LaZn (Pm-3m): theory against experiment

Volume
- experiment: 26.37 Å³/atom (diffraction)
- calculated, PET-OMat-S (machine-learned potential): 26.56 Å³/atom
- calculated, WC: 25.02 Å³/atom
- calculated, revTPSS: 24.92 Å³/atom
- calculated, DFT (PBEsol): 25.1 Å³/atom
- calculated, revPBE: 27.41 Å³/atom
- calculated, vdW-DF: 27.47 Å³/atom
- calculated, DFT (r2SCAN): 26.47 Å³/atom
- calculated, rSCAN: 26.4 Å³/atom
- calculated, r²SCAN+rVV10: 26.03 Å³/atom
- calculated, MACE-MPA-0 (machine-learned potential): 26.65 Å³/atom
- calculated, DFT (PBE): 26.64 Å³/atom
- calculated, DFT-LDA: 24.19 Å³/atom
- calculated, CHGNet 0.3.0 (machine-learned potential): 26.52 Å³/atom
- calculated, PBE+rVV10L: 26.08 Å³/atom

Band gap
- experiment: 0 eV (B2, a metal, no gap)
- calculated, vdW-DF-C09: 0.00 eV
- calculated, DFT (PBE): 0.00 eV
- calculated, DFT (PBEsol): 0.00 eV
- calculated, DFT-LDA: 0.00 eV
- calculated, PBE+rVV10L: 0.00 eV
- calculated, revTPSS: 0.00 eV
- calculated, DFT (r2SCAN): 0.00 eV
- calculated, rev-vdW-DF2: 0.00 eV
- calculated, revPBE: 0.00 eV
- calculated, vdW-DF: 0.00 eV
- calculated, PBEsol+SOC: 0.00 eV
- calculated, rSCAN: 0.00 eV
- calculated, r²SCAN+rVV10: 0.00 eV
- calculated, WC: 0.00 eV

Lattice constant a
- experiment: 3.75 Å (B2 (CsCl type))
- calculated, DFT (PBEsol): 3.689 Å